Calculated properties

Crystal	Space group	Case	Functional	Remark	Atomic volume [A^3/atom]	measured
trigonal HfSe4V	P-3m1, trigonal	-	rVV10	-	23.4	-
Rh3Ir	I4/mmm	-	PBEsol	-	13.6	-
orthorhombic Ni2Pd2Si	Cmmm, orthorhombic	superlattice with a 3 + 3 repeat	PBEsol	-	13.2	-
GaBiS	C2/m	-	rev-vdW-DF2	-	27.0	-
orthorhombic Cr2SeZr	Cmcm, orthorhombic	-	PBEsol	not the ground state; doubtful	14.9	-
TaNiPt	C2/m	2 + 2 superlattice	r2SCAN	-	14.8	-
tetragonal CaPt4Sb4Sr	P4/nmm, tetragonal	superlattice with a 2 + 2 repeat	PET-MAD-S 1.6 (machine-learned potential)	-	23.0	-
tetragonal FeMn2Mo2	P4/n, tetragonal	superlattice with a 2 + 2 repeat	SevenNet-l3i5 (machine-learned potential)	-	12.7	-
trigonal HfSnTe4	P3m1, trigonal	superlattice with a 2 + 2 repeat	r2SCAN	-	33.8	-
Mg4RhNiAuAg	R3m	1 + 1 superlattice	r2SCAN	-	15.9	-
orthorhombic MnRh2Y2	Immm, orthorhombic	-	PET-OMat-S (machine-learned potential)	-	20.2	-
C11b molybdenum digermanide	-	-	optPBE-vdW	-	15.6	MoGe2 (Pnma): volume = 15.65 Å³/atom (diffraction)
tetragonal Hf3Ir2Ru4Zr3	P4/mmm, tetragonal	superlattice with a 1 + 1 repeat	PBEsol	-	16.9	-
orthorhombic Cu2InNi2Sb	Imm2, orthorhombic	superlattice with a 1 + 1 repeat	r2SCAN	-	14.5	-
HgZn2SeTe2	C222	-	PET-OMat-S (machine-learned potential)	-	26.7	-
cubic AlBZr3	Pm-3m, cubic	-	OFR2	-	19.3	-
monoclinic Al2K2S3Se	Cm, monoclinic	-	HSE06	-	21.3	-
monoclinic MnPtSe4	C2/m, monoclinic	-	rev-vdW-DF2	-	20.5	-
hexagonal GaNTi2	P63/mmc, hexagonal	-	PBEsol	-	12.7	-
orthorhombic O4SnTi	Pca21, orthorhombic	superlattice with a 2 + 2 repeat	PBEsol	-	11.0	-
rhombohedral Al2BiGaO6	R3, rhombohedral	superlattice with a 2 + 2 repeat	MACE-MPA-0 (machine-learned potential)	-	10.5	-
orthorhombic Mo3Nb2Ta	Cmmm, orthorhombic	-	PET-OMat-S (machine-learned potential)	-	16.9	-
orthorhombic platinum digermanide	Pnnm, orthorhombic	-	r2SCAN	-	17.7	volume = 17.39 Å³/atom (diffraction)
hexagonal Pd2Te	P63/mmc, hexagonal	-	PBEsol	-	18.9	-